First-principles data

## GaCdInO4 (R3m)
MACE-MPA-0+D3(BJ) (machine-learned potential) results
E_f: -1.71 eV/atom

## InBi3Te3 (R3m), (0001) biaxial strain, ε = +2%
GFN1-xTB (tight binding) results
atomic volume: 30.8 Å^3/atom

## Cu2In2Se3S (C2), +1.6% uniaxial strain along [010]
DFT-PBE results
remark: doubtful
uniaxial stress (tension positive): 0.679 GPa

## CsBiF6 (R-3), (0001) biaxial strain, ε = -0.5%
HSE06@PBE results
computed VBM–CBM gap: 5.07 eV

## SnSi11 (Cm)
GFN1-xTB (tight binding) results
modulus of rigidity (Hill average): 28.22 GPa
modulus of elasticity (Hill average): 74.48 GPa
Hill-averaged Poisson ratio: 0.320
empirically estimated Vickers hardness: 4.262 GPa
polycrystalline longitudinal sound velocity: 6.667 km/s

## TaAs (I41md)
DFT-r2SCAN results
remark: without LO-TO splitting
highest optical phonon frequency at Γ: 258 cm-1
experimental value: highest zone-centre phonon = 260.9 cm⁻¹ (non-centrosymmetric body-centred tetragonal, single crystal, 300 K, polarized Raman scattering)

## WSeO6, sheet
WC results
DOS within ~0.2 eV of EF: 0.252 states/eV per atom

## B2 SiRu
r2SCAN+SOC results
bulk modulus B0: 282 GPa